{"formula": "CuN₂P", "sg": "I-42d", "case": "(110)-plane biaxial strain: -1.6%", "xc": "r2SCAN", "unit cell dimension a [angstrom]": 4.455, "length of lattice vector c [angstrom]": 7.569, "ρ [g/cm³]": 5.419, "mean nearest-neighbour distance [angstrom]": 1.743, "minimum first-shell distance around P [angstrom]": 1.638, "longest P bond length in the first coordination shell [angstrom]": 1.642, "experiment": "unstrained CuN2P (I-42d): a = 4.503, c = 7.616 Å (powder X-ray diffraction)"}
{"formula": "BiBrS", "sg": "P2₁/m", "case": "(100)-plane biaxial strain: -0.8%", "xc": "HSE06+D3", "remark": "without LO-TO splitting", "highest Γ-point phonon frequency [1/cm]": 275, "experiment": "BiBrS (Pnma): highest zone-centre phonon 287 cm⁻¹ (at room temperature, by Raman spectroscopy, on crystals)"}
{"formula": "Co₂CsP₂", "sg": "I4/mmm", "case": "[001] axis strained uniaxially by +0.8%", "xc": "r2SCAN", "remark": "without LO-TO splitting", "highest Γ-point phonon frequency [1/cm]": 391}
{"formula": "HgTe", "sg": "Pnma", "xc": "r2SCAN+D3(BJ)", "atomic volume [A^3/atom]": 33.3, "experiment": "HgTe (F-43m): volume 33.85 Å³/atom (diffraction)"}
{"formula": "Mo₂P₃", "sg": "P-6m2", "xc": "PBEsol", "remark": "without LO-TO splitting", "highest Γ-point phonon frequency [1/cm]": 555}
{"formula": "Mg5ZnS2Se2Te2", "sg": "P1", "xc": "PET-MAD-S 1.6 (machine-learned potential)", "E_form [eV per atom]": -1.28}
{"formula": "Ti2VSi2", "sg": "P4/mbm", "xc": "HSE06", "remark": "without LO-TO splitting", "highest Γ-point phonon frequency [1/cm]": 505}
{"formula": "ZrTi3S8", "sg": "P1", "xc": "GFN1-xTB (tight binding)", "longitudinal wave speed cL in a polycrystal [km/s]": 4.923, "shear sound speed (polycrystalline) [km/s]": 2.786, "Debye temperature (elastic) [K]": 352.1}
{"formula": "AsGa₆N₂P₂Sb", "sg": "P1", "case": "in the unit cell of Al₆N₂P₂SbAs", "xc": "LDA", "density of states N(E) averaged over approximately EF ± 0.4 eV [states/eV per atom]": 0.070}
{"formula": "S₃Sn₂", "sg": "C2/m", "xc": "LDA", "density of states N(E) averaged over approximately EF ± 0.2 eV [states/eV per atom]": 0.279}
{"formula": "CGeSi₅Sn", "sg": "Pmm2", "xc": "WC", "remark": "doubtful: it includes the strain energy of another functional's geometry", "ΔH_mix relative to Sn₂GeSi₅ (Pmm2) and C₂GeSi₅ (Pmm2) [meV/atom]": 136.1}
{"formula": "BaCdSn₂Te₄", "sg": "P2/m", "case": "in the unit cell of BaSrSn₂Te₄", "xc": "r2SCAN", "mean nearest-neighbour distance [angstrom]": 3.266, "average distance from the Cd site to its 6 nearest neighbors [angstrom]": 3.276}